Calculated properties

PBEsol gives triclinic SnSiO₄ (space group #1) a volume of 19.2 Å³/atom.
In experiments on SnSe2 (P-3m1), the volume is 25.74 Å³/atom (diffraction). HSE06 gives cubic tin(IV) selenide (space group #205) a volume of 29.9 Å³/atom.
In the lab, unstrained AlN (P63mc) shows a volume of 10.43 Å³/atom (diffraction). revTPSS predicts that wurtzite aluminium nitride (-1% uniaxial strain parallel to [0001]) has a volume of 10.4 Å³/atom.
PET-OMat-S (machine-learned potential) gives monoclinic Cu₃AuAg (space group #15) a volume of 14.3 Å³/atom.